cubic perovskite barium metatitanate, uniaxially strained by +1.5% along [111] / r²SCAN / volume: 13 Å³/atom; vs measured: unstrained BaTiO3 (Pm-3m): volume 13.14 Å³/atom (298 K, diffraction)
SnSi₅ in No. 156, ε_biax = -2.4% in the (0001) plane / r²SCAN / volume: 21 Å³/atom